{"formula": "α-PbF₂", "sg": "Pnma", "case": "In on the Pb site (In_Pb), x_In = 12.5%", "measured": "undoped PbF2 (Fm-3m): band gap 5.84 eV (298 K, reflectance)", "xc": "DFT (LDA)", "calculated widest gap near the Fermi level [eV]": 2.269, "calculated gap between filled and empty levels [eV]": 0.139}
{"formula": "orthorhombic Zn₂SiO₄", "sg": "Pbam", "xc": "SevenNet-0 (machine-learned potential)", "remark": "without LO-TO splitting", "top optical phonon [cm⁻¹]": 770}
{"formula": "monoclinic TeSe", "sg": "C2", "case": "(100)-oriented surface, 11.1-Å-thick slab", "xc": "DFT-PBE", "remark": "doubtful: it includes the strain energy of another functional's geometry", "surface energy [J/m²]": 0.43}
{"formula": "triclinic HfTiSi₄", "sg": "P1̄", "case": "neutral O at an interstitial site (Oᵢ), simulation box of 36 atoms", "xc": "DFT-r2SCAN", "density of states within about 0.4 eV of the Fermi level [states/eV per atom]": 0.268}
{"formula": "chalcopyrite AgGaS₂", "case": "(110)-oriented surface, 14.0-Å-thick slab", "xc": "r2SCAN+D4", "surface energy [J/m²]": 0.59}
{"formula": "cubic Na₂CdPb", "sg": "F4̄3m", "case": "Bi on the Cd site (Bi_Cd), 1-in-8 replacement", "xc": "DFT-PBE", "density of states within about 0.4 eV of the Fermi level [states/eV per atom]": 0.272}
{"formula": "wurtzite CuI", "sg": "P6₃mc", "case": "(101̄0)-oriented surface, 3.6-Å-thick slab", "measured": "CuI (F-43m): electron affinity 3 eV", "xc": "DFT-PBEsol", "electron affinity [eV]": 2.80}
{"formula": "cubic Al₄SbAs₃", "sg": "P4̄3m", "xc": "DFT-PBE", "energy of formation [eV per atom]": -0.38}
{"formula": "cubic CoFe", "sg": "Pm3̄m", "case": "(110)-oriented surface, 9.9-Å-thick slab", "xc": "PBE+D2", "work function [eV]": 4.92}
{"formula": "tetragonal HfO₂", "sg": "P4₂/nmc", "case": "(100)-oriented surface, 5.4-Å-thick slab", "measured": "bulk HfO2 (phase not stated): smallest direct gap 5.9 eV", "xc": "PW91", "calculated smallest direct gap [eV]": 2.735}
{"formula": "1T-SnS₂", "case": "isolated sheet, 3 ML", "measured": "SnS2 (P-3m1): ionisation energy 6.44 eV (single crystal, 300 K, slight surface contamination, possible band bending, XPS)", "xc": "PBE+D3", "ionization potential [eV]": 6.89}
{"formula": "monoclinic In₂GaAl₂P₅", "sg": "Cm", "case": "Si on the P site (Si_P) (site 3 of 5), 1-in-15 replacement", "xc": "DFT-PBEsol", "substitution energy [eV]": 1.76}
{"formula": "CoAg", "sg": "R-3m", "case": "(11-20) surface, 8.1 Å film", "xc": "DFT-PBE", "density of states within about 0.2 eV of the Fermi level [states/eV per atom]": 1.116, "spin polarisation near the Fermi level [%]": -68.23, "largest spin moment on one atom [μB]": 1.852}
{"formula": "tetragonal RbH", "sg": "I4/mmm", "case": "neutral H self-interstitial (Hᵢ), 32-atom simulation cell, -2% equibiaxial strain parallel to (001)", "xc": "DFT-PBEsol", "largest shift of a host atom [Å]": 0.444}
{"formula": "orthorhombic Si₂N₂O", "sg": "Cmc2₁", "case": "(010)-oriented surface, 8.3-Å-thick slab", "xc": "DFT-PBEsol", "electron affinity [eV]": 3.57}
{"formula": "L12 Fe₃Ni", "xc": "rev-vdW-DF2", "net moment [μB per atom]": 1.41}